Q: What does MACE-MPA-0 (machine-learned potential) give for CoNiTiSnO6 in R3, No. 146?
A: The elastic constant C44 is 69.74 GPa, the highest zone-centre vibration of the computed cell is 655.8 cm⁻¹ and the energy of mixing from Ni2TiSnO6 and Co2TiSnO6 in the R3 structure is 4.771 meV/atom.

Task: estimate the Stillinger-Weber (force field) result for wurtzite CdSe.
Answer: elastic constant C44 28.93 GPa, Poisson's ratio (Hill average) 0.255, longitudinal speed of sound in a polycrystal 4.073 km/s, transverse speed of sound in a polycrystal 2.335 km/s and elastic Debye temperature 255.3 K
Experimentally, CdSe (P63mc) has a C44 of 13.4 GPa, a Poisson's ratio of 0.37, a longitudinal speed of sound of 3.68 km/s (polycrystal, 295 K, ultrasonic pulse-echo), a transverse speed of sound of 1540 m/s (hexagonal, class 6mm, piezoelectrically stiffened shear mode v4D) and a Debye temperature of 181 K.

Q: What does MACE-MPA-0 (machine-learned potential) give for AlN?
A: The elastic constant C44 is 101.4 GPa, the Poisson's ratio (Hill average) is 0.246, the longitudinal speed of sound in a polycrystal is 10.00 km/s, the transverse speed of sound in a polycrystal is 5.805 km/s and the elastic Debye temperature is 871.0 K.
In the lab, it shows a C44 of 124.6 GPa (single crystal, 300 K), a Poisson's ratio of 0.25 (ceramic, hot-pressed), a longitudinal speed of sound of 10.92 km/s (single crystal, average of measured single-crystal elastic constants), a transverse speed of sound of 6333 m/s, or 6.333 km/s (wurtzite) and a Debye temperature of 1150 K (298 K).

Task: estimate the Stillinger-Weber (force field) result for Hg5SSe2Te2 in R3m, No. 160.
Answer: elastic constant C44 15.60 GPa

Task: estimate the MACE-MPA-0 (machine-learned potential) result for MnFeCo3Ni3 in P4mm, No. 99.
Answer: elastic constant C44 122.8 GPa and Poisson's ratio (Hill average) 0.285

Q: What does PET-MAD-S 1.6 (machine-learned potential) give for NaAgSc2Se4 in P4/mmm, No. 123?
A: The elastic constant C44 is 38.59 GPa, the highest zone-centre vibration of the computed cell is 288.6 cm⁻¹, the Poisson's ratio (Hill average) is 0.267, the longitudinal speed of sound in a polycrystal is 5.222 km/s, the transverse speed of sound in a polycrystal is 2.943 km/s and the elastic Debye temperature is 350.4 K.

Task: estimate the DFT (PBEsol) result for Cs2LiGaH6 in P-3m1, No. 164.
Answer: elastic constant C44 11.02 GPa, highest zone-centre vibration of the computed cell 1402 cm⁻¹, Poisson's ratio (Hill average) 0.211, longitudinal speed of sound in a polycrystal 3.260 km/s, transverse speed of sound in a polycrystal 1.972 km/s and elastic Debye temperature 261.3 K

Task: estimate the CHGNet 0.3.0 (machine-learned potential) result for ScLaBiFeO6 in R3, No. 146 (remark: not the ground state).
Answer: elastic constant C44 47.38 GPa, highest zone-centre vibration of the computed cell 625.1 cm⁻¹, energy of mixing from ScBi2FeO6 and ScLa2FeO6 in the R3 structure 9.571 meV/atom, Poisson's ratio (Hill average) 0.301, longitudinal speed of sound in a polycrystal 4.829 km/s and transverse speed of sound in a polycrystal 2.574 km/s

Q: What does MACE-MPA-0 (machine-learned potential) give for Co3Ag3Cu3In2Pd in P3m1, No. 156?
A: The elastic constant C44 is 21.93 GPa, the highest zone-centre vibration of the computed cell is 252.2 cm⁻¹, the energy of mixing from CoAgCuIn and CoAgCuPd in the P3m1 structure is -34.17 meV/atom, the Poisson's ratio (Hill average) is 0.361, the longitudinal speed of sound in a polycrystal is 3.898 km/s and the transverse speed of sound in a polycrystal is 1.818 km/s.

Q: What does PET-MAD-S 1.6 (machine-learned potential) give for Ca2SbCl in P3m1?
A: The elastic constant C44 is 2.02 GPa and the Poisson's ratio (Hill average) is 0.394.

Task: estimate the PET-MAD-S 1.6 (machine-learned potential) result for TaNbTe8 in P422, No. 89.
Answer: elastic constant C44 10.96 GPa, Poisson's ratio (Hill average) 0.227, longitudinal speed of sound in a polycrystal 2.766 km/s, transverse speed of sound in a polycrystal 1.644 km/s and elastic Debye temperature 173.7 K

Q: What does MACE-MPA-0 (machine-learned potential) give for NiPd in P-3m1, No. 164?
A: The elastic constant C44 is 54.17 GPa.

Task: estimate the SevenNet-l3i5+D3(BJ) (machine-learned potential) result for ScInO3 in R-3.
Answer: elastic constant C44 68.78 GPa, Poisson's ratio (Hill average) 0.323, longitudinal speed of sound in a polycrystal 6.758 km/s, transverse speed of sound in a polycrystal 3.456 km/s and elastic Debye temperature 498.3 K

Task: estimate the MACE-MPA-0 (machine-learned potential) result for CdZn3S3Se in R3m, No. 160.
Answer: elastic constant C44 22.33 GPa and Poisson's ratio (Hill average) 0.314

Q: What does PET-OMat-S (machine-learned potential) give for CaCoNiAs2 in I-4m2, No. 119?
A: The elastic constant C44 is 47.43 GPa.

Task: estimate the PET-OMAD-S (machine-learned potential) result for NbSiC2 in P63mc, No. 186.
Answer: elastic constant C44 43.19 GPa

Q: What does DFT (PBEsol) give for CaAgAs in P-62m, No. 189 (remark: doubtful)?
A: The elastic constant C44 is 45.94 GPa, the Poisson's ratio (Hill average) is 0.249, the longitudinal speed of sound in a polycrystal is 4.604 km/s, the transverse speed of sound in a polycrystal is 2.661 km/s and the elastic Debye temperature is 320.6 K.
In the lab, it shows a Debye temperature of 278 K (single crystal, calorimetric, low-temperature Cp/T fit with T^3 and T^5 terms).

Q: What does PET-MAD-S 1.6 (machine-learned potential) give for Ga2Al2SbAs3 in R3m, No. 160 (remark: doubtful: the cell is unstable against strain in DFT)?
A: The elastic constant C44 is 33.12 GPa, the Poisson's ratio (Hill average) is 0.253, the Vickers hardness (empirical estimate) is 5.562 GPa, the longitudinal speed of sound in a polycrystal is 4.917 km/s, the transverse speed of sound in a polycrystal is 2.828 km/s and the elastic Debye temperature is 322.7 K.

Q: What does MACE-MPA-0+D3(BJ) (machine-learned potential) give for Ga2TeSe in P3m1, No. 156?
A: The elastic constant C44 is 13.95 GPa and the Poisson's ratio (Hill average) is 0.246.

Task: estimate the MACE-MPA-0 (machine-learned potential) result for Ta2Nb4C3N3 in P3m1, No. 156.
Answer: elastic constant C44 133.9 GPa

Q: What does EAM (force field) give for Co2Ni3Cu2 in R3m, No. 160?
A: The elastic constant C44 is 59.93 GPa.

Task: estimate the PET-MAD-S 1.6 (machine-learned potential) result for NbVN2 in P3m1.
Answer: elastic constant C44 26.32 GPa

Task: estimate the DFT (PBEsol) result for LaSiGeNbO8 in I-4m2, No. 119.
Answer: elastic constant C44 32.98 GPa, highest zone-centre vibration of the computed cell 870.9 cm⁻¹, energy of mixing from LaSi2NbO8 and LaGe2NbO8 in the I-4m2 structure 10.68 meV/atom, Poisson's ratio (Hill average) 0.360, longitudinal speed of sound in a polycrystal 6.821 km/s and transverse speed of sound in a polycrystal 3.188 km/s

Q: What does PET-OMat-S (machine-learned potential) give for MnFeCo6Si8 in R3, No. 146?
A: The elastic constant C44 is 116.2 GPa, the highest zone-centre vibration of the computed cell is 456.4 cm⁻¹, the energy of mixing from FeCo3Si4 and MnCo3Si4 in the R3 structure is 0.422 meV/atom, the Poisson's ratio (Hill average) is 0.270, the longitudinal speed of sound in a polycrystal is 7.499 km/s and the transverse speed of sound in a polycrystal is 4.208 km/s.